First-principles data

LaSi [Cmcm] by DFT (r2SCAN) -> volume 25.8 Å^3/atom; vs observed: LaSi (Pnma): volume 25.16 Å³/atom (diffraction)
spinel CdAl2Se4 by r2SCAN+rVV10 -> volume 22.7 Å^3/atom; vs observed: CdAl2Se4 (I-4): volume 25.20 Å³/atom (diffraction)
PbMnO3 [P63mc] by r2SCAN+U -> volume 13.8 Å^3/atom
cubic NaTl2ScF6 [Fm-3m] by DFT (r2SCAN) -> volume 15.7 Å^3/atom
triclinic Cs2Pa(O2)F5 [P1] by DFT (r2SCAN) -> volume 19.3 Å^3/atom
orthorhombic V2GaSn2 [Cmce] by DFT (PBE) -> volume 17.9 Å^3/atom; vs observed: volume 17.69 Å³/atom (diffraction)
orthorhombic GdYAu [Pnma] by DFT (r2SCAN) -> volume 26.8 Å^3/atom
monoclinic IrF5 [C2/c] by DFT (r2SCAN) -> volume 13.5 Å^3/atom
CrAsTe3 [R3m] by r2SCAN+rVV10 -> volume 26.5 Å^3/atom
Sr2Lu2S5 [Amm2] by r2SCAN+rVV10 -> volume 24.6 Å^3/atom
orthorhombic TlMnFeS3 [C2221] by DFT (r2SCAN) -> volume 23.5 Å^3/atom
hexagonal TiCrGe [P-62m] by DFT (r2SCAN) -> volume 15.1 Å^3/atom